monoclinic Sn4S6TeSe (Pm, No. 6) by PET-OMAD-S+D3(BJ) (machine-learned potential) => G_Hill 20.42 GPa, modulus of elasticity (Hill average) 51.88 GPa, maximum phonon frequency at Γ (simulation cell) 312.8 cm⁻¹, alloy formation enthalpy from the P21/m parent compounds Sn2S3Se and Sn2S3Te 3.613 meV/atom, Poisson's ratio ν_H in the Hill approximation 0.270
RbKTl4Bi2 (R-3m) by PET-OMat-S (machine-learned potential) => G_Hill 3.16 GPa, modulus of elasticity (Hill average) 9.03 GPa, C11 28.00 GPa, C12 19.35 GPa, C13 18.23 GPa, C33 27.00 GPa
orthorhombic Pd4Ni2Ge3 (Amm2, No. 38) by PET-OMat-S (machine-learned potential) => G_Hill 43.83 GPa, modulus of elasticity (Hill average) 120.3 GPa, Poisson's ratio ν_H in the Hill approximation 0.373
hexagonal Al5BN6 (P-62m, No. 189) by r2SCAN+rVV10 => G_Hill 51.86 GPa, modulus of elasticity (Hill average) 134.1 GPa
orthorhombic Eu2Pt2Al5Ga (Amm2, No. 38) by MACE-MPA-0 (machine-learned potential) => G_Hill 37.70 GPa, modulus of elasticity (Hill average) 97.21 GPa, maximum phonon frequency at Γ (simulation cell) 324.8 cm⁻¹, alloy formation enthalpy from the I4mm parent compounds EuPtGa3 and EuPtAl3 -26.47 meV/atom
orthorhombic TaNbAsP (Imm2, No. 44) by PET-OMat-S (machine-learned potential) => G_Hill 100.8 GPa, modulus of elasticity (Hill average) 254.9 GPa, Poisson's ratio ν_H in the Hill approximation 0.265, polycrystalline P-wave velocity 5.813 km/s, shear sound speed (polycrystalline) 3.287 km/s, θ_D from the mean sound velocity 424.1 K
trigonal CdZn5S5O (P3m1, No. 156) by SevenNet-0 (machine-learned potential) => G_Hill 22.59 GPa, modulus of elasticity (Hill average) 60.95 GPa, C11 95.14 GPa, C12 56.73 GPa, C13 46.31 GPa, C33 116.8 GPa
monoclinic YScTa2O8 (P2, No. 3) by GGA-PBE => G_Hill 55.95 GPa, modulus of elasticity (Hill average) 149.1 GPa, Poisson's ratio ν_H in the Hill approximation 0.333
zinc-blende InSb (F-43m) by GGA-PBEsol (remark: doubtful: the k-mesh, or the interpolation on it, may be too coarse) => G_Hill 13.10 GPa, modulus of elasticity (Hill average) 35.64 GPa, C44 15.39 GPa, Poisson's ratio ν_H in the Hill approximation 0.361, polycrystalline P-wave velocity 3.258 km/s, shear sound speed (polycrystalline) 1.521 km/s [lab value: shear modulus 22.1 GPa (isotropic average of measured elastic constants), Young's modulus 61.9 GPa (zincblende, isotropic polycrystal average), C44 30.2 GPa (cubic ZnS structure), Poisson's ratio 0.298 (isotropic average of measured elastic constants), longitudinal speed of sound 3.59 km/s (293 K), transverse speed of sound 1.91 km/s (293 K)]
monoclinic SnSi7C8 (Pm, No. 6) by GFN1-xTB (tight binding) => G_Hill 125.2 GPa, modulus of elasticity (Hill average) 310.1 GPa, Poisson's ratio ν_H in the Hill approximation 0.239, Vickers hardness (empirical model) 18.90 GPa
cubic CdHg3Te4 (P-43m, No. 215) by Stillinger-Weber (force field) => G_Hill 15.72 GPa, modulus of elasticity (Hill average) 41.96 GPa, alloy formation enthalpy from the F-43m parent compounds CdTe and HgTe 0.013 meV/atom, Poisson's ratio ν_H in the Hill approximation 0.335, polycrystalline P-wave velocity 2.901 km/s, shear sound speed (polycrystalline) 1.445 km/s
hexagonal LaY2 (P-6m2, No. 187) by PET-OMat-S (machine-learned potential) => G_Hill 16.33 GPa, modulus of elasticity (Hill average) 41.81 GPa, C11 52.26 GPa, C12 18.26 GPa, C13 21.79 GPa, C33 58.63 GPa
HfZr3Mn8 (P3m1) by PET-OMat-S (machine-learned potential) => G_Hill 34.28 GPa, modulus of elasticity (Hill average) 95.24 GPa, maximum phonon frequency at Γ (simulation cell) 292.6 cm⁻¹, alloy formation enthalpy from the P63/mmc parent compounds ZrMn2 and HfMn2 0.814 meV/atom, Poisson's ratio ν_H in the Hill approximation 0.389, polycrystalline P-wave velocity 4.672 km/s
GdFe2Ge2 (I4/mmm) by MACE-MPA-0 (machine-learned potential) (remark: doubtful: it relaxed to a cell whose proportions differ from the given one's by over 8%) => G_Hill 40.07 GPa, modulus of elasticity (Hill average) 105.6 GPa, C11 145.6 GPa, C12 66.85 GPa, C13 82.98 GPa, C33 113.8 GPa
cubic Ge5C3 (P-43m, No. 215) by GFN1-xTB (tight binding) => G_Hill 69.04 GPa, modulus of elasticity (Hill average) 173.9 GPa, maximum phonon frequency at Γ (simulation cell) 513.4 cm⁻¹, ΔH_mix from the Fd-3m end members C and Ge 1015 meV/atom, Poisson's ratio ν_H in the Hill approximation 0.260, Vickers hardness (empirical model) 10.43 GPa
In2GaAsSb2 (P3m1) by MACE-MPA-0 (machine-learned potential) => G_Hill 20.32 GPa, modulus of elasticity (Hill average) 53.14 GPa, C11 78.93 GPa, C12 31.72 GPa, C13 26.68 GPa, C33 86.26 GPa
monoclinic Ni3Al4 (C2/m, No. 12) by EAM (force field) => G_Hill 42.02 GPa, modulus of elasticity (Hill average) 114.2 GPa
tetragonal WGeSi (I4mm, No. 107) by PET-OMat-S (machine-learned potential) => G_Hill 138.2 GPa, modulus of elasticity (Hill average) 333.1 GPa, C11 325.9 GPa, C12 136.8 GPa, C13 91.95 GPa, C33 403.9 GPa
rhombohedral Al3GaSb3As (R3m, No. 160) by PET-OMAD-S (machine-learned potential) => G_Hill 30.09 GPa, modulus of elasticity (Hill average) 76.05 GPa, maximum phonon frequency at Γ (simulation cell) 336.5 cm⁻¹, alloy formation enthalpy from the P-43m parent compounds Al3GaSb4 and Al3GaAs4 16.85 meV/atom
monoclinic Sc4AlInN6 (C2/m, No. 12) by PET-OMAD-S+D3(BJ) (machine-learned potential) => G_Hill 142.8 GPa, modulus of elasticity (Hill average) 349.1 GPa, maximum phonon frequency at Γ (simulation cell) 694.7 cm⁻¹, alloy formation enthalpy from the P-3m1 parent compounds Sc2InN3 and Sc2AlN3 24.29 meV/atom, Poisson's ratio ν_H in the Hill approximation 0.222, polycrystalline P-wave velocity 8.716 km/s
rhombohedral Sn2Si3C4Ge (R3m, No. 160) by MACE-MPA-0 (machine-learned potential) => G_Hill 53.10 GPa, modulus of elasticity (Hill average) 139.3 GPa, C11 186.2 GPa, C12 82.16 GPa, C13 81.04 GPa, C33 260.8 GPa
monoclinic Sc6AlInN8 (P2, No. 3) by PET-OMAD-S (machine-learned potential) => G_Hill 137.7 GPa, modulus of elasticity (Hill average) 337.1 GPa, maximum phonon frequency at Γ (simulation cell) 655.8 cm⁻¹, alloy formation enthalpy from the P2/c parent compounds Sc3InN4 and Sc3AlN4 12.88 meV/atom, Poisson's ratio ν_H in the Hill approximation 0.224, polycrystalline P-wave velocity 8.853 km/s
triclinic InGa2Al3As2P4 (P1, No. 1) by MACE-MPA-0+D3(BJ) (machine-learned potential) => G_Hill 39.97 GPa, modulus of elasticity (Hill average) 104.2 GPa, maximum phonon frequency at Γ (simulation cell) 418.2 cm⁻¹, alloy formation enthalpy from the Cm parent compounds InGa2Al3P6 and InGa2Al3As6 -1.959 meV/atom, Poisson's ratio ν_H in the Hill approximation 0.303, Vickers hardness (empirical model) 6.035 GPa
TiVGe2Si2 (F222) by PET-MAD-S 1.6 (machine-learned potential) => G_Hill 109.5 GPa, modulus of elasticity (Hill average) 259.8 GPa, Poisson's ratio ν_H in the Hill approximation 0.186, polycrystalline P-wave velocity 6.939 km/s, shear sound speed (polycrystalline) 4.310 km/s, θ_D from the mean sound velocity 585.6 K
rhombohedral In2S3 (indium(III) sulfide) (R-3c, No. 167) by LDA => G_Hill 26.25 GPa, modulus of elasticity (Hill average) 71.47 GPa, C11 135.3 GPa, C12 79.00 GPa, C13 58.09 GPa, C33 117.9 GPa
monoclinic Sc3InGa2N6 (Cm, No. 8) by r²SCAN => G_Hill 115.3 GPa, modulus of elasticity (Hill average) 292.4 GPa, maximum phonon frequency at Γ (simulation cell) 676.4 cm⁻¹, Poisson's ratio ν_H in the Hill approximation 0.268, polycrystalline P-wave velocity 7.801 km/s, shear sound speed (polycrystalline) 4.389 km/s
tetragonal Ba2SrCaTi4O12 (I4/mmm, No. 139) by rigid-ion Morse (force field) => G_Hill 88.42 GPa, modulus of elasticity (Hill average) 225.5 GPa, maximum phonon frequency at Γ (simulation cell) 736.0 cm⁻¹, Poisson's ratio ν_H in the Hill approximation 0.275, polycrystalline P-wave velocity 7.324 km/s, shear sound speed (polycrystalline) 4.080 km/s
monoclinic Zn4Se2STe (Pm, No. 6) by PET-MAD-S 1.6 (machine-learned potential) => G_Hill 28.97 GPa, modulus of elasticity (Hill average) 74.72 GPa, maximum phonon frequency at Γ (simulation cell) 283.0 cm⁻¹, alloy formation enthalpy from the Amm2 parent compounds Zn4Se3Te and Zn4S3Te 3.367 meV/atom, Poisson's ratio ν_H in the Hill approximation 0.290, polycrystalline P-wave velocity 4.356 km/s
orthorhombic Sn2SiGe3 (Imm2, No. 44) by PET-OMAD-S (machine-learned potential) => G_Hill 28.73 GPa, modulus of elasticity (Hill average) 73.67 GPa, Poisson's ratio ν_H in the Hill approximation 0.282, Vickers hardness (empirical model) 4.338 GPa, polycrystalline P-wave velocity 4.290 km/s, shear sound speed (polycrystalline) 2.364 km/s
alpha-LiAlO2 (R-3m) by r2SCAN+D3(BJ)-ATM => G_Hill 119.5 GPa, modulus of elasticity (Hill average) 287.2 GPa, C11 450.1 GPa, C12 94.21 GPa, C13 31.81 GPa, C33 281.0 GPa
orthorhombic SnSi2Ge3 (Cmc2_1, No. 36) by GGA-PBEsol => G_Hill 46.73 GPa, modulus of elasticity (Hill average) 114.9 GPa, maximum phonon frequency at Γ (simulation cell) 399.3 cm⁻¹, alloy formation enthalpy from the P63mc parent compounds SiGe and SnGe 6.89 meV/atom, Poisson's ratio ν_H in the Hill approximation 0.229, Vickers hardness (empirical model) 7.056 GPa
orthorhombic Sr2HgBi2 (Ibam, No. 72) by MACE-MPA-0 (machine-learned potential) => G_Hill 8.89 GPa, modulus of elasticity (Hill average) 24.38 GPa, maximum phonon frequency at Γ (simulation cell) 124.3 cm⁻¹, Poisson's ratio ν_H in the Hill approximation 0.370, polycrystalline P-wave velocity 2.455 km/s, shear sound speed (polycrystalline) 1.113 km/s